Simulation summary

Formula & Space group & measured & Functional & Result \\
\hline
tetragonal Cs₂MgTe₂ & #136 & - & hybrid DFT (HSE06) & theoretical minimum direct band gap 1.90 eV; theoretical E_g^SOC 1.81 eV \\
orthorhombic Li₂SeSiTe₂ & #36 & - & hybrid DFT (HSE06) & theoretical minimum direct band gap 2.37 eV; theoretical E_g^SOC 2.17 eV \\
Cs2Li2SeS & P21/m & - & hybrid DFT (HSE06) & theoretical minimum direct band gap 3.42 eV; theoretical E_g^SOC 3.28 eV; theoretical density 3.39 g/cm^3; E_hull (compound itself excluded from the hull) 31 meV per atom \\
NaBa2Ca2B3N6 & C2/m & - & hybrid DFT (HSE06) & theoretical minimum direct band gap 3.62 eV; theoretical E_g^SOC 3.46 eV \\
orthorhombic As₂BaCdZn & #67 & - & hybrid DFT (HSE06) & theoretical minimum direct band gap 0.77 eV; theoretical E_g^SOC 0.36 eV \\
tetragonal Al₂O₆W & #136 & - & hybrid DFT (HSE06) & theoretical minimum direct band gap 3.05 eV \\
Y2O3 & R-3c & Y2O3 (Ia-3): band gap 5.6 eV (approximate), optical gap 5.61 eV (polycrystal, Tauc analysis of the UV absorption edge); Y2O3 (bcc, Ia-3): density 5.03 g/cm³ & hybrid DFT (HSE06) & theoretical minimum direct band gap 6.22 eV; theoretical E_g^SOC 6.10 eV; theoretical density 5.18 g/cm^3; E_hull (compound itself excluded from the hull) 54 meV per atom \\
orthorhombic CuRbS₂SeTh & #63 & - & hybrid DFT (HSE06) & theoretical minimum direct band gap 2.85 eV; theoretical E_g^SOC 2.82 eV; theoretical density 5.14 g/cm^3; E_hull (compound itself excluded from the hull) 2 meV per atom \\